Crystal  Symmetry  Case  Method  Result  lab value
Mo₃ReS₅Se₃  Cm  (100) in-plane biaxial strain of +1.2%  PBE+D3(BJ)  DOS within ~0.4 eV of EF 0.258 states/eV per atom; strain energy per atom 3.290 meV atom⁻¹; mean biaxial stress (tension positive) 2.437 GPa  -
GeSn5N8  F-43m  +3% uniaxial strain along [001]  r2SCAN  mass per unit volume 7.202 g/cm^3; mean nearest-neighbour (NN) spacing 2.062 Å; distance from germanium to the closest atom in its first coordination shell 1.979 Å; maximum first-shell Ge–neighbour separation r_max 1.979 Å; mean transverse strain ε_trans -0.871 %  -
InGaN2  Cm  +0.5% uniaxial strain along [010]  GFN1-xTB (tight binding)  average volume per atom 15 Å^3/atom  -
InN (indium nitride)  -  -  r2SCAN+rVV10  average volume per atom 16 Å^3/atom  volume = 15.39 Å³/atom (diffraction)
brookite titanium dioxide  -  (100) in-plane biaxial strain of -1.5%  HSE06  calculated minimum direct energy gap 3.763 eV  unstrained TiO2 (brookite, Pbca): band gap = 3.2 eV (approximate)
AlAs (aluminum arsenide)  -  -  PET-OMat-S+D3(BJ) (machine-learned potential)  average volume per atom 23 Å^3/atom  volume = 22.67 Å³/atom (diffraction)
LaScO₃ (lanthanum scandate)  P3m1  -  r2SCAN  average volume per atom 14 Å^3/atom  LaScO3 (Pnma): volume = 13.31 Å³/atom (diffraction)
Ga₃ScB₂N₆  P3m1  -  rev-vdW-DF2  DOS within ~0.4 eV of EF 0.253 states/eV per atom  -